Computed values

InAlN2 (space group No. 187) | PBE+rVV10L | calculated bandgap energy: 0.7 eV; vs measured: Al0.5In0.5N (alloy, wurtzite, P63mc): optical gap 2.56 eV (film, sputtered on sapphire, degenerate n-type 10^20-10^21 cm-3, Burstein-Moss shifted)
ThIr2Si2 (space group No. 129), +1.5% biaxial strain in the (001) plane | r2SCAN | calculated bandgap energy: 0.0 eV; vs measured: unstrained ThIr2Si2 (P4/nmm): band gap 0 eV (a metal, no gap)